Ag3Sn (space group P63/mmc) by PBEsol → V/N 18.2 Å^3/atom [observed: Ag3Sn (Pmmn): volume 18.49 Å³/atom (diffraction)]
VAu₃ (space group P6₃/mmc) by HSE06 (remark: not the ground state) → computed energy band gap 0.00 eV
PdCuAsO (space group P4/nmm), +0.75% biaxial strain in the (001) plane by SevenNet-l3i5 (machine-learned potential) → E_strain 1.167 meV/atom, mean in-plane normal stress in the tension-positive convention 1.441 GPa
rock-salt TaC (space group Fm-3m), -3.6% biaxial strain in the (111) plane by AM05 → electronic density of states near the Fermi level (within about 0.2 eV) 0.297 states/eV per atom, mean Fermi speed 9.821 10⁵ m/s
NaAg₃VTe₄ (space group P4̄3m) by PBEsol+SOC → magnetic moment per atom 0.11 Bohr magnetons per atom
InTe (space group Fm3̄m), under 1.5 GPa by HSE06 → electronic density of states near the Fermi level (within about 0.2 eV) 0.414 states/eV per atom, mean Fermi speed 11.03 10⁵ m/s
BaCr2O5 (space group Pmmn), +1.5% uniaxial strain along [001] by HSE06 → computed energy band gap 2.83 eV
2H-LiTaS2 (space group P63/mmc) by SevenNet-0 (machine-learned potential) (remark: without LO-TO splitting) → highest phonon wavenumber at q = 0 (without LO–TO splitting) 374 cm⁻¹
La₂C₂As₄ClF (space group Pm) by vdW-DF2 → computed energy band gap 0.40 eV
B4 MgSe, -0.75% uniaxial strain parallel to [112̄0] by HSE06 → m_e* 0.21 m_0
α-SnSe (space group Pnma) by r2SCAN+rVV10 → direction-averaged hole mass m_h (harmonic mean) 0.316 m_0 [observed: hole mass 0.35 m_e (photoemission)]
Ag₂AlInS₂Te₂ (space group C2) by revTPSS (remark: doubtful: it includes the strain energy of another functional's geometry) → formation energy per atom -0.34 eV atom⁻¹
Mn₂FePd₉ (space group P3̄m1) by r2SCAN+rVV10 → formation energy per atom -0.31 eV atom⁻¹
CoPt4Ge3 (space group I4/mmm) by r²SCAN → electronic density of states near the Fermi level (within about 0.4 eV) 0.427 states/eV per atom, highest zone-center phonon frequency of the computed cell 209.2 cm⁻¹, largest atomic spin magnetic moment 1.933 μ_B
TiMn₂Cd (space group P4/mmm) by WC (remark: doubtful) → formation energy per atom 0.14 eV atom⁻¹
LaIr3B (space group Pm-3m) by r²SCAN (remark: doubtful: it includes the strain energy of another functional's geometry) → formation energy per atom -0.54 eV atom⁻¹